DFT results

| Formula | Space group | Case | Functional | Remark | Result | measured |
|---|---|---|---|---|---|---|
| C6HfNb3Si2 | P3m1 | lattice fixed to that of HfTi3Si2C6 | MACE-MPA-0 (machine-learned potential) | without LO-TO splitting | highest-frequency Γ mode without LO–TO splitting 626 cm-1 | - |
| O5PbW | Cm | - | DD-r2SCANH | - | calculated electronic band gap 2.08 eV | - |
| AgCdNaS2Se2Si | P1 | - | r²SCAN | - | E_f -0.74 eV per atom | - |
| GaMg2Si | Amm2 | - | r2SCAN+SOC | - | E_f -0.12 eV per atom | - |
| Mg2Ge | P4/nmm | - | LDA (VWN) | doubtful: it includes the strain energy of another functional's geometry | structural energy difference relative to the Fm-3m form 84.76 meV atom⁻¹ | - |
| TaZr2TiN4 | Cmmm | - | MACE-MPA-0 (machine-learned potential) | - | Hill-averaged shear modulus GH 106.5 GPa; Hill Young's modulus EH 282.8 GPa; ν_VRH 0.328; longitudinal wave speed cL in a polycrystal 6.970 km s⁻¹; transverse elastic wave velocity in the polycrystal 3.524 km s⁻¹; elastic Debye temperature θD 523.9 K | - |
| Ni3Y2Zn | R-3m | - | rVV10 | - | cell volume per atom 16.6 Å3/atom | - |
| AlCa2Zn3 | Cm | - | LDA | doubtful: it includes the strain energy of another functional's geometry | E_f -0.30 eV per atom | - |
| PbTe | P63/mmc | (11-20) in-plane biaxial strain of +2.4%, no out-of-plane cell relaxation | r²SCAN | - | calculated direct band gap 0.652 eV | unstrained PbTe (rocksalt, Fm-3m): smallest direct gap = 0.32 eV (300 K, direct) |
| W3Fe5 | P4/mmm | - | r2SCAN-L | - | calculated electronic band gap 0.00 eV | - |
| Ba2AgGa | R3m | - | r²SCAN | - | lowest ω_opt(Γ) (< 0 if imaginary) 52.52 cm-1 | - |
| Cd3S2Te4Zn3 | Cm | - | r²SCAN | - | E_f -0.60 eV per atom | - |
| ordered PbS0.5Te0.5 | R-3m | pressurized to 2 GPa | rVV10 | - | lowest ω_opt(Γ) (< 0 if imaginary) 54.38 cm-1 | - |
| BeS2Se2Zn3 | Cmm2 | under biaxial strain of +0.5% in the (001) plane | DD-PBE0 | - | calculated electronic band gap 3.37 eV | - |
| AlNaSe2SnTe2 | C2 | - | SCAN | - | cell volume per atom 33.0 Å3/atom | - |
| Cd2PbSe4Zn | Pm | under biaxial strain of -1.2% in the (001) plane | SevenNet-0 (machine-learned potential) | without LO-TO splitting | highest-frequency Γ mode without LO–TO splitting 177 cm-1 | - |
| ordered Si0.5Ge0.5 | Fmmm | - | Tersoff (force field) | doubtful: it relaxed to a cell whose proportions differ from the given one's by over 8%; without LO-TO splitting | highest-frequency Γ mode without LO–TO splitting 526 cm-1 | Si0.5Ge0.5 (diamond-type random alloy, Fd-3m): highest zone-centre phonon = 490 cm⁻¹ (film, 300 K, Raman scattering) |
| Al4AsNP2 | P-4m2 | - | r²SCAN | - | lowest ω_opt(Γ) (< 0 if imaginary) 96.35 cm-1 | - |
| ScRuNiIn | F-43m | - | r²SCAN | - | E_f -0.43 eV per atom | - |
| K2SnBr4 | C2/m | - | rev-vdW-DF2 | doubtful: it relaxed to a cell whose proportions differ from the given one's by over 8% | bulk modulus 16 GPa | - |
| CsN4RbV2 | F-43m | - | N12-SX | doubtful | reciprocal of the direction-averaged inverse hole effective mass 0.311 m_e | - |
| β-Ga2O3 | C2/m | - | HSE06 | - | calculated electronic band gap 4.20 eV | band gap = 4.8 eV (approximate) |
| PbZn2SeTe2 | P3m1 | - | rVV10 | - | average DOS within approximately ±0.2 eV of the Fermi level 0.214 states/eV per atom | - |
| CaCu5Si | P4/mmm | - | GGA-PBEsol | without LO-TO splitting | highest-frequency Γ mode without LO–TO splitting 325 cm-1 | - |
| RbCd3ZnPAs2 | Pmm2 | - | GGA-PBEsol | - | cell volume per atom 24.4 Å3/atom | - |
| Ce3InN | Pm-3m | - | PBEsol+SOC | - | calculated electronic band gap 0.00 eV | - |
| CaCo3Cu3La3Li2 | C2 | - | LDA | - | average DOS within approximately ±0.4 eV of the Fermi level 0.668 states/eV per atom | - |
| CoSb2-type IrN2 | - | under biaxial strain of +1.2% in the (010) plane | r²SCAN | - | cell volume per atom 9.3 Å3/atom | - |
| P2YZr | C2/m | - | BEEF-vdW | - | average DOS within approximately ±0.4 eV of the Fermi level 0.383 states/eV per atom | - |
| AgCl4Cu3 | I-42m | under biaxial strain of -1.6% in the (001) plane | GFN1-xTB (tight binding) | without LO-TO splitting | highest-frequency Γ mode without LO–TO splitting 254 cm-1 | - |
| Pb4Se3SnTe2 | R3m | - | LC-ωPBE | - | calculated direct band gap 4.173 eV | - |
| VIr | Cmcm | - | vdW-DF-C09 | - | cell volume per atom 13.6 Å3/atom | VIr (P4/mmm): volume = 13.79 Å³/atom (diffraction) |